Q: What does DFT-r2SCAN give for scheelite-type BaMoO4 [I4_1/a]?
A: The volume per atom is 16.8 A^3/atom.
Measurements on it find a volume of 16.67 Å³/atom (298 K, diffraction).

Task: estimate the DFT-HSE06 result for BeCd4S5 [I-4] (pressurized to 2 GPa).
Answer: calculated smallest direct gap 2.682 eV

Q: What does SevenNet-0 (machine-learned potential) give for MgTiPt6 [P4/mmm]?
A: The K0 is 185 GPa.

Task: estimate the SCAN+rVV10 result for AlBNP [Pmc2_1].
Answer: volume per atom 11.5 A^3/atom